Calculated properties

double perovskite ReBa$_2$LiO$_6$ (Fm$\bar{3}$m, #225) | DFT (PBEsol) | isotropic shear modulus μ (Hill approximation) 49.26 GPa | Young's modulus E in the Hill approximation 126.0 GPa | stiffness matrix element C11 137.0 GPa | stiffness matrix element C12 74.40 GPa | stiffness matrix element C44 66.74 GPa
InGa3As4 (P3m1) | DFT (r2SCAN) | effective mass of electrons 0.03 m₀
AlPS$_4$ (P$\bar{4}$2c, #112), +1% biaxial strain in the (001) plane | PBE+D3(BJ) | ε$_{zz}$ (z normal to the (001) plane) -1.411 %
Ge$_2$Si$_2$C (R3m, #160), -3% biaxial strain in the (0001) plane | DFT (PBEsol) | DOS near E$_F$ (about ±0.2 eV) 0.227 states/eV per atom | direction-averaged in-plane stress σ$_{ip}$ (positive for tension) -4.592 GPa
ScGaN$_2$ (P$\bar{4}$m2, #115) | GLLB-SC | computed minimum direct band gap 4.305 eV
MnS (P6$_3$/mmc, #194) | DFT (PBE) (remark: not the ground state) | DOS near E$_F$ (about ±0.2 eV) 0.755 states/eV per atom | degree of spin polarisation around E$_F$ -19.23 % | max. atomic spin moment m$_s$ 2.181 μB; vs measured: MnS (Fm-3m): ordered moment = 4.54 μB (powder, for Mn, 4.2 K, neutron diffraction)
NiS (Fm-3m) | DFT-LDA | V/N 12.2 Å³ per atom; vs measured: NiS (R3m): volume = 14.02 Å³/atom (diffraction)
ZnPbSSe (P4/mmm, #123) | DFT (PBEsol) | DOS near E$_F$ (about ±0.2 eV) 0.216 states/eV per atom | average electron speed at the Fermi level 7.205 10⁵ m/s
Co$_4$Cr$_7$VAs$_{12}$ (Pm, #6) | DFT (PBE) | V/N 14.8 Å³ per atom
NbN (Fm$\bar{3}$m, #225) | DFT (PBE) | V/N 10.7 Å³ per atom; vs measured: volume = 10.50 Å³/atom (diffraction)
SiGa (F$\bar{4}$3m, #216) | r²SCAN+rVV10 | DOS near E$_F$ (about ±0.2 eV) 0.540 states/eV per atom | average electron speed at the Fermi level 8.223 10⁵ m/s
SnCu$_6$Sb (Pmm2, #25), -1.5% uniaxial strain along [001] | BLYP (remark: doubtful: it relaxed to a cell whose proportions differ from the given one's by over 8%) | DOS near E$_F$ (about ±0.2 eV) 0.276 states/eV per atom | strain-induced change in total energy 0.390 meV atom⁻¹ | applied uniaxial stress (σ > 0 for tension) -0.434 GPa
NiLa$_2$SiO$_6$ (P4/mmm, #123), at 9 GPa | DFT (PBEsol) (remark: not the ground state) | V/N 10.3 Å³ per atom
CoCl$_2$ (C2/m, #12), on the lattice of MnCl2 | optB88-vdW | net spin moment 0.00 μ_B/atom
Zn$_3$CdS$_4$ (Amm2, #38) | HSE06@PBE | computed energy band gap 2.64 eV; vs measured: Cd0.25Zn0.75S (alloy, P63mc): band gap = 3.2 eV (film, optical absorption)
cubic Laves phase Zn$_2$Hf | DFT (PBEsol) | V/N 15.8 Å³ per atom; vs measured: volume = 16.34 Å³/atom (diffraction)